Calculated properties

With r²SCAN, we obtain for HfZrGe (P4/nmm) a ρλ figure of merit for c-axis transport of 21.60 10⁻¹⁶ Ω m².
With GGA-PBEsol, we obtain for I4 In1 Na1 Rb2 (P2/m) (ε_biax = -0.75% in the (100) plane) an E_strained − E_unstrained of 0.224 meV per atom and an average in-plane normal stress (+ tensile, − compressive) of -0.114 GPa.
Calculations on Pb3 S1 Se1 Te2 Zn1 (Pm) (ε_[001] = +2.4%, uniaxial) with HSE06 yield an average volume per atom of 31.8 A^3/atom.
Calculations on F4 I1 N1 O1 (I4cm) (at 3 gigapascals) with HSE06+D3 (remark: doubtful: two programs disagree under rVV10) yield a lattice parameter c of 10.66 Å.
Calculations on Br6 Cs1 Li1 Te1 (P312) with LAK yield a conduction-band effective mass of 1.74 m0.
With SevenNet-0 (machine-learned potential), we obtain for ordered In₀.₅Al₀.₅N (I-42d) (ε_[001] = -1.5%, uniaxial) an average volume per atom of 13.0 A^3/atom.
In experiments on Ca1 O1 (Fm-3m) at ambient pressure, the volume is 13.91 Å³/atom (diffraction). With r²SCAN, we obtain for Ca1 O1 (at 4 gigapascals) an average volume per atom of 13.3 A^3/atom.
With r²SCAN, we obtain for O8 P2 Sr1 Ta1 (C2/m) (ε_biax = -2% in the (001) plane) a D(E) averaged from about 0.4 eV below to about 0.4 eV above E_F of 0.282 states/eV per atom, an E_strained − E_unstrained of 3.538 meV per atom and an average in-plane normal stress (+ tensile, − compressive) of -2.186 GPa.
With r²SCAN, we obtain for As6 Cd2 Ge3 Mg1 (C2) a D_calc of 5.056 g cm⁻³, a mean nearest-neighbour distance of 2.507 Å, a lattice parameter along the a axis of 13.53 Å, a unit-cell parameter b of 5.720 Å, a lattice parameter c of 8.388 Å and a conventional-cell β of 112.0 deg.
In experiments on LaCo2P2 (I4/mmm), the saturation moment per atom is 0.16 μB. With GGA-PBEsol, we obtain for ThCr2Si2-type LaCo₂P₂ (I4/mmm) a net magnetic moment μ of 0.12 μB per atom.
Calculations on W2RuNi (Pmm2) with SOGGA11 yield a lowest optical phonon frequency at Γ (imaginary shown as negative) of 61.45 cm⁻¹.
Calculations on Hf2Mo (Cmcm) (on the lattice of Ta2Mo) with GGA-PBEsol (remark: without LO-TO splitting) yield a highest phonon wavenumber at q = 0 (without LO–TO splitting) of 192 cm⁻¹.
Calculations on LiNbO3-type ZnTiO₃ (R3c) ((0001)-plane biaxial strain: +3%, cell clamped out of plane) with PBEsol+DMFT yield a maximum dynamically screened moment of a d shell in the paramagnetic state of 0.032 Bohr magnetons and a largest instantaneous d-shell moment m_inst of 1.166 Bohr magnetons.
In experiments on Al1 B1 Be1 (F-43m), a = 4.93 Å (MgAgAs type). With r²SCAN, we obtain for Al1 B1 Be1 (F-43m) a lattice parameter along the a axis of 4.950 Å, a D_calc of 2.564 g cm⁻³ and a mean nearest-neighbour distance of 2.143 Å.
Calculations on CrRu2Zn (Fm-3m) (at 10 GPa) with HISS yield an average volume per atom of 12.3 A^3/atom.
With GGA-PBEsol, we obtain for Cu3Co4Ge2 (P-3m1) a lowest optical phonon frequency at Γ (imaginary shown as negative) of 96.76 cm⁻¹.
With r²SCAN, we obtain for Ca2AgIn (P4/mmm) an E_f of -0.41 eV per atom.
Calculations on skutterudite IrSb₃ (ε_biax = -2.4% in the (111) plane) with GGA-PBEsol (remark: without LO-TO splitting) yield a highest phonon wavenumber at q = 0 (without LO–TO splitting) of 227 cm⁻¹.
With r²SCAN, we obtain for coesite (SiO₂) (ε_biax = -0.5% in the (010) plane) an E_strained − E_unstrained of 0.452 meV per atom and an average in-plane normal stress (+ tensile, − compressive) of -1.281 GPa.
With PET-OMAD-S (machine-learned potential), we obtain for GaAl2PN2 (P3m1) an E_f of -0.78 eV per atom.
Calculations on Ni3Sn-type La₃Al with GGA-PBEsol yield an E_f of -0.22 eV per atom.
Calculations on Be1 K1 Sb1 (P-6m2) with PET-MAD-S 1.6+D3(BJ) (machine-learned potential) (remark: without LO-TO splitting) yield a highest phonon wavenumber at q = 0 (without LO–TO splitting) of 498 cm⁻¹.
Calculations on CsK2Tl3I6 (Cm) with SG4 yield a ΔE_mix vs. R3m KTlI₂ and R3m CsTlI₂ of 2.760 meV per atom.
With SCAN0, we obtain for Al1 N3 Sc2 (Immm) a calculated band-gap energy of 2.55 eV.
With SevenNet-0+D3(BJ) (machine-learned potential), we obtain for Bi1 S1 Sb1 Se1 Te1 (Cm) an E_f of -0.33 eV per atom.
Calculations on Ge1 Pb3 Sn2 (P3m1) with optB88-vdW yield a lowest optical phonon frequency at Γ (imaginary shown as negative) of 20.71 cm⁻¹.
Calculations on ordered PbSe₀.₇₅S₁.₂₅ (Cm) with rSCAN (remark: doubtful: it includes the strain energy of another functional's geometry) yield an E_f of -0.08 eV per atom.
Experimentally, C1 Si1 (4H, P63mc) at ambient pressure has a band gap of 3.27 eV (indirect, exciton gap). Calculations on C1 Si1 (Imm2) (at 8 gigapascals) with HSE06 yield a calculated band-gap energy of 1.04 eV.
With r²SCAN, we obtain for Ag2 Mg1 Si2 Sr1 (P-3m1) a ρλ figure of merit for c-axis transport of 19.46 10⁻¹⁶ Ω m².
Calculations on In4As2PSb (I-4) (+2% biaxial strain in the (001) plane, other dimensions held) with r²SCAN yield a lowest optical phonon frequency at Γ (imaginary shown as negative) of 55.45 cm⁻¹.
Calculations on Cu1 Ga3 Rh2 Sc3 (P-62m) with LDA (VWN) yield a D(E) averaged from about 0.2 eV below to about 0.2 eV above E_F of 0.645 states/eV per atom.
Calculations on Mo1 V1 (Pm-3m) with GGA-PBEsol yield a D(E) averaged from about 0.2 eV below to about 0.2 eV above E_F of 0.655 states/eV per atom, an average Fermi velocity of 6.925 10⁵ m/s, a Voigt–Reuss–Hill shear modulus of 76.54 GPa, a Young's modulus (Voigt–Reuss–Hill average) of 207.9 GPa, an elastic tensor component C11 of 412.6 GPa and an elastic tensor component C12 of 159.3 GPa.